Simulation summary

According to PBEsol0, BaAlBO3F2 (space group P-62c) has a calculated minimum direct band gap of 9.068 eV. Measurements on it find an optical gap of 7.52 eV (UV absorption edge).

According to GW (G0W0 from PBE), AlBAs2 (space group R3m) has a calculated E_gap of 1.05 eV.